DFT results

We ran HSE06+D3 on monoclinic ZrSn<sub>2</sub>PtSe<sub>8</sub> (No. 10) (under 3 GPa pressure) and found that its lattice constant a is 5.856 Å, its unit cell dimension b is 7.350 Å, its lattice constant c is 6.503 Å, its crystallographic density D<sub>x</sub> is 6.855 g/cm3, its ⟨d<sub>NN</sub>⟩ is 2.572 Å and its minimum first-shell distance around Se is 2.482 Å.
We ran r2SCAN+rVV10 on CdI2-type nickel dioxide (under uniaxial strain of +1.6% in the [1-100] direction) and found that its V/N is 10 Å^3/atom.
We ran BLYP on cubic molybdenum dioxide (No. 225) and found that its total magnetic moment per atom is 0.7 Bohr magnetons per atom.
We ran evGW0@PBEsol on orthorhombic ordered Sn<sub>0.5</sub>Ge<sub>0.5</sub>O<sub>2</sub> (No. 65) (under biaxial strain of -2.4% in the (100) plane) and found that its calculated VBM–CBM gap is 3.7 eV.
When trigonal VMoSiC<sub>3</sub> (No. 156) is calculated with HSE06, the calculated VBM–CBM gap is 0.0 eV.
When a free-standing 2D crystal of tin disulfide (in-plane ε<sub>xx</sub> = ε<sub>yy</sub> = +1.2%) is calculated with r2SCAN, the directional harmonic mean hole mass ⟨1/m<sub>h</sub>*⟩⁻¹ is 0.494 m₀, the E<sub>strain</sub> is 3.214 meV per atom and the average in-plane stress (tensile positive) is 1.125 N/m.
When trigonal bismuth telluride (No. 164) ((0001) plane strained biaxially by +2%, remaining dimensions unchanged) is calculated with rev-vdW-DF2, the electron effective mass m* is 0.11 m₀. In the lab, unstrained Bi2Te3 (tetradymite, R-3m) shows an electron mass of 0.58 m_e (density-of-states).
When Ag2SbAlSe4 (Ama2) is calculated with MACE-MPA-0 (machine-learned potential), the lowest optical-branch frequency at the BZ center (negative for an imaginary mode) is -37.17 cm^-1.
We ran HSE06 on orthorhombic ZrFeOs<sub>2</sub>B<sub>2</sub> (No. 65) (magnetic moments in a 120° spiral) and found that its DOS within ~0.4 eV of E<sub>F</sub> is 0.300 states/eV per atom and its maximum site-projected spin moment is 2.331 μB.
We ran HSE06+D3(BJ) on InSbSSe2 (P3m1) (+0.5% uniaxial strain along [11-20]) and found that its electron effective mass m* is 0.17 m₀.
We ran PBEsol on cubic HfFeHg<sub>4</sub> (No. 216) and found that its DOS within ~0.2 eV of E<sub>F</sub> is 0.620 states/eV per atom, its spin polarization ratio near the Fermi energy is -9.03 % and its maximum site-projected spin moment is 2.845 μB.
When Co6Cu3AlIn2 (C2/m) is calculated with r2SCAN, the total magnetic moment per atom is 0.8 Bohr magnetons per atom.
We ran r2SCAN on cubic P<sub>4</sub>SiSe<sub>8</sub> (No. 216) and found that its electron effective mass m* is 0.21 m₀.
When tetragonal TaV<sub>5</sub>Rh<sub>2</sub> (No. 115) (under biaxial strain of -1% in the (001) plane) is calculated with PBEsol, the E<sub>strain</sub> is 4.431 meV per atom and the average in-plane normal stress (+ tensile, − compressive) is -5.069 GPa.
When rhombohedral Au<sub>3</sub>Cu<sub>2</sub> (No. 166) is calculated with PBEsol, the DOS within ~0.2 eV of E<sub>F</sub> is 0.303 states/eV per atom, the shear modulus (VRH average) is 30.12 GPa, the VRH Young's modulus is 85.27 GPa, the second-order elastic constant C<sub>11</sub> is 226.1 GPa, the second-order elastic constant C<sub>12</sub> is 156.5 GPa and the second-order elastic constant C<sub>13</sub> is 133.9 GPa.
When Ca3Cu2O5 (Immm) (+1% biaxial strain in the (010) plane) is calculated with LDA, the DOS within ~0.2 eV of E<sub>F</sub> is 0.238 states/eV per atom.
When tetragonal zirconium monosulfide (No. 129) (under uniaxial strain of +2% in the [100] direction) is calculated with LDA, the V/N is 17 Å^3/atom. In experiments on unstrained ZrS (P4/nmm), the volume is 19.88 Å³/atom (diffraction).
When hexagonal Hf<sub>4</sub>AuGeC<sub>2</sub> (No. 187) (under biaxial strain of -1.5% in the (0001) plane) is calculated with LDA, the DOS within ~0.2 eV of E<sub>F</sub> is 0.456 states/eV per atom.
When monoclinic MnHgF<sub>2</sub> (No. 12) (under biaxial strain of +3% in the (001) plane) is calculated with PBEsol+DMFT, the maximum PM-phase persistent d-shell moment is 4.927 μB and the largest unscreened (instantaneous) d-shell local moment is 4.934 μB.
When trigonal Ir<sub>3</sub>RhCo<sub>6</sub> (No. 156) is calculated with MACE-MPA-0 (machine-learned potential), the formation energy from the elements is 0.0 eV per atom.
When hexagonal yttrium chloride (No. 176) is calculated with HSE06+BSE, the lowest direct exciton binding energy is 0.584 eV and the n at 589 nm including e–h interaction is 2.135.
We ran r2SCAN on orthorhombic AuCu<sub>4</sub>Mg<sub>3</sub>Zn (No. 42) (remark: doubtful: the k-mesh, or the interpolation on it, may be too coarse) and found that its DOS within ~0.2 eV of E<sub>F</sub> is 0.281 states/eV per atom.
When tetragonal MgHfZrAg (No. 99) is calculated with optB88-vdW, the DOS within ~0.2 eV of E<sub>F</sub> is 0.520 states/eV per atom and the average v<sub>F</sub> is 4.211 10⁵ m/s.
We ran PBEsol on cubic TaW<sub>2</sub>Ag (No. 225) (remark: doubtful) and found that its average v<sub>F</sub> is 2.399 10⁵ m/s.
When trigonal dimolybdenum carbide (No. 162) is calculated with GAM, the DOS within ~0.2 eV of E<sub>F</sub> is 0.658 states/eV per atom.
We ran BEEF-vdW on Ti4Ta4TeSe3 (I4mm) and found that its DOS within ~0.4 eV of E<sub>F</sub> is 0.659 states/eV per atom.
When orthorhombic Ba<sub>2</sub>TiO<sub>3</sub>H (No. 71) is calculated with SevenNet-l3i5 (machine-learned potential), the shear modulus (VRH average) is 39.58 GPa, the VRH Young's modulus is 102.6 GPa, the ω<sub>max</sub>(Γ) of the simulation cell is 1123 cm^-1, the ν (Hill average) is 0.297, the longitudinal sound velocity v<sub>l</sub> (polycrystalline) is 4.969 km/s and the shear sound speed (polycrystalline) is 2.671 km/s.
When tetragonal MoNi<sub>2</sub>Ga (No. 123) is calculated with HSE06 (remark: doubtful: it includes the strain energy of another functional's geometry), the formation energy from the elements is -0.1 eV per atom.
We ran vdW-DF2 on tetragonal NaAlSiTe<sub>4</sub> (No. 82) and found that its electron effective mass m* is 1.45 m₀.
We ran r2SCAN on tetragonal PtNi<sub>6</sub>Cu (No. 123) and found that its V/N is 11 Å^3/atom.
When hexagonal MgCdZnTe<sub>3</sub> (No. 186) is calculated with MACE-MPA-0 (machine-learned potential), the V/N is 34 Å^3/atom.
When cubic krypton (No. 225) (under biaxial strain of +1% in the (111) plane) is calculated with mBEEF, the electron effective mass m* is 0.54 m₀. As measured, unstrained Kr (solid, Fm-3m) has an electron mass of 0.5 m_e (from Wannier series of methyl iodide impurity, impurity absorption spectra).